DFT results

[SOGGA] Sc4Pd2AgIn in C2/m, #12: mean atomic volume = 18.8 Å³ per atom
[PET-OMat-S (machine-learned potential)] YZrSb in I4/mmm, #139: mean atomic volume = 25.4 Å³ per atom
[GGA-PBEsol] Ti5Ru4Ga in P4/mmm, #123: mean atomic volume = 14.3 Å³ per atom
[r²SCAN] dialuminum triselenide in Imm2, #44: mean atomic volume = 25.3 Å³ per atom; vs experimental value: Al2Se3 (Cc): volume 24.63 Å³/atom (diffraction)
[GGA-PBEsol] V2Ru in P-3m1: mean atomic volume = 13.0 Å³ per atom
[MACE-MPA-0 (machine-learned potential)] InAu2SbBi2 in Cm, #8: mean atomic volume = 27.8 Å³ per atom
[PET-OMat-S (machine-learned potential)] BaMgAsH in P4/nmm, #129: mean atomic volume = 23.6 Å³ per atom
[GGA-PBEsol] lanthanum yttriate in R-3, #148: mean atomic volume = 15.7 Å³ per atom
[r²SCAN] CuIn2 in Fm-3m: mean atomic volume = 20.8 Å³ per atom
[PET-OMat-S (machine-learned potential)] barium cobaltate in Cmcm, #63: mean atomic volume = 15.6 Å³ per atom; vs experimental value: BaCoO3 (P-6m2): volume 13.11 Å³/atom (diffraction)
[SevenNet-0 (machine-learned potential)] LuY2Fe6Co3 in R-3m: mean atomic volume = 15.0 Å³ per atom
[r²SCAN+rVV10] Ta12FeOsRu2 in Cm: mean atomic volume = 16.4 Å³ per atom